Calculated properties

With PBE+D3(BJ), we obtain for an atomically thin sheet of CdI2-type tin(IV) selenide (1-layer slab) a cleavage energy of 0.36 J/m2.
With r2SCAN, we obtain for the BaSnS2 (010) surface [#14] (film thickness 6.0 Å) a theoretical Eg^dir of 2.492 eV. Measurements on bulk BaSnS2 (monoclinic, P21/c) find a band gap of 2.4 eV.
Calculations on the neutral Cu interstitial in WSSe [#164] (24-atom supercell, +1.5% in-plane biaxial strain, (0001)-oriented in the ordered crystal's frame) with PBE+D3(BJ) yield a maximum displacement of a host atom from its unrelaxed position of 0.093 angstrom.
With PBE, we obtain for the PdAu3 (100) surface [#12] (film thickness 9.4 Å) a surface energy per unit area of 0.91 J/m2.
With HSE06@PBE, we obtain for the (11-20) surface of Pb2SSe [R-3m] (8.5 Å film) a theoretical bandgap energy of 1.73 eV. Experiment gives bulk PbS0.5Se0.5 (alloy, Fm-3m) a band gap of 0.33 eV (300 K).
Calculations on InAl2AsSb2 [Cm] with PET-OMat-S+D3(BJ) (machine-learned potential) yield an enthalpy of formation of -0.12 eV atom⁻¹.
Calculations on HfGeSi4N8 [R3m] with r2SCAN+rVV10 yield an enthalpy of formation of -1.01 eV atom⁻¹.
Calculations on Ga4N3P [#156] with r2SCAN yield a lattice parameter a of 3.341 angstrom and a cell parameter along the c axis of 11.06 angstrom.
Calculations on K6MnO4 [#186] with r2SCAN+rVV10 yield a maximum spin magnetic moment on a single atom of 3.760 Bohr magnetons.
With LAK, we obtain for NbCrN [P4/nmm] (under -1.2% of biaxial strain in the (001) plane) a density of states within about 0.4 eV of the Fermi energy of 0.347 states/eV per atom.
Calculations on a neutral Zn-site vacancy (site 1 of 3) in Mg3Zn3Se5O [#146] (24-atom cell, μi = μi(pure element)) with PBE+D3 (remark: doubtful: it includes the strain energy of another functional's geometry) yield an E_form of 3.13 eV.
Calculations on the (11-20) surface of w-BN [P63mc] (5.1 Å film) with PBE yield an ionization potential (IP) of 6.56 eV.
With MACE-MPA-0 (machine-learned potential), we obtain for Bi replacing Ti in TiSi2O6 [#21] (1 out of 4) a ΔE_sub of 7.35 eV.
Calculations on LiBe2PbGe [#129] with PET-MAD-S 1.6 (machine-learned potential) yield a lowest Γ-point phonon frequency excluding acoustic modes (imaginary reported as negative) of 21.91 cm^-1.
Calculations on Sn3Ag4In5 [#8] with PW91 yield a density of states within about 0.4 eV of the Fermi energy of 0.396 states/eV per atom.
Calculations on Sn2Si2Ge3C [#160] with r2SCAN (remark: doubtful: it includes the strain energy of another functional's geometry) yield an enthalpy of formation of 0.28 eV atom⁻¹.